Calculated properties

We ran SevenNet-l3i5 (machine-learned potential) on B-tantala in C2/c, No. 15 and found that its volume is 12 Å³ per atom. In the lab, Ta2O5 (Pmmm) shows a volume of 12.73 Å³/atom (diffraction).
We ran PBEsol on the (110) surface of MnFe in Pm-3m (5.9 Å film) (remark: doubtful) and found that its largest spin moment on one atom is 2.149 μB.
When PdNiGeSi in P21, No. 4 is calculated with PBEsol, the calculated band gap is 0.0 eV.
We ran PBE on the (11-20) facet of LaNiSnH2 in P63/mmc, No. 194 (6.7 Å thick) and found that its work function is 3.7 eV.
We ran PBEsol on the (100) facet of SrSnP in P4/nmm, No. 129 (4.3 Å thick) and found that its density of states within about 0.2 eV of the Fermi level is 0.347 states/eV per atom.
We ran PBE on a sheet of Sn4PbGe3Se8 (remark: doubtful) and found that its ionization potential is 4.5 eV.
We ran PBE on substitutional Bi on the Sr site (Bi_Sr) in SrGaGeH in P3m1, No. 156 (1 out of 9) (remark: doubtful: it includes the strain energy of another functional's geometry) and found that its substitution energy is 3.7 eV.
When the (001) facet of MoAlB MAB phase (7.7 Å thick) is calculated with LDA, the work function is 4.6 eV.
We ran WC on Cu3FeSb2 in P4mm, No. 99 and found that its density of states within about 0.4 eV of the Fermi level is 0.600 states/eV per atom, its spin polarisation near the Fermi level is -45.96 % and its largest spin moment on one atom is 2.787 μB.
We ran PBE on the (100) facet of ordered W0.5Mo0.5 in Cmmm, No. 65 (6.3 Å thick) and found that its density of states within about 0.2 eV of the Fermi level is 1.219 states/eV per atom.
When the (010) facet of FeB-type hafnium monosilicide in Pnma, No. 62 (7.5 Å thick) is calculated with rev-vdW-DF2, the density of states within about 0.2 eV of the Fermi level is 0.455 states/eV per atom.
We ran LDA on the (100) facet of t-hafnia (9.0 Å thick) (remark: doubtful: it includes the strain energy of another functional's geometry) and found that its surface energy is 2.0 J/m².
When the (110) facet of rock-salt titanium nitride (4.5 Å thick) is calculated with rev-vdW-DF2 (remark: doubtful: it includes the strain energy of another functional's geometry), the surface energy is 3.2 J/m².
We ran GFN1-xTB (tight binding) on Al3InP4 in P-43m and found that its shear modulus (Hill average) is 29.83 GPa, its Young's modulus (Hill average) is 78.28 GPa, its energy of mixing from AlP and InP in the F-43m structure is -133.0 meV/atom, its Poisson's ratio (Hill average) is 0.312, its Vickers hardness (empirical estimate) is 4.504 GPa and its longitudinal speed of sound in a polycrystal is 6.104 km/s.
When the neutral C vacancy (V_C) in TaNb2CN2 in P-6m2, No. 187 ((0001) biaxial strain ε = +1.5% (indexed on the ordered crystal's axes), 24 atoms per cell) is calculated with PBEsol, the mean outward shift of the defect site's first shell of neighbours is 0.035 Å and the largest shift of a host atom is 0.035 Å.
We ran PBEsol on a (100) thin film of iridium oxide (thickness t ≈ 11 Å) and found that its lattice constant a is 3.151 Å, its lattice constant b is 4.467 Å, its mean distance to the nearest neighbour is 1.955 Å and its height between the outermost atoms is 10.97 Å.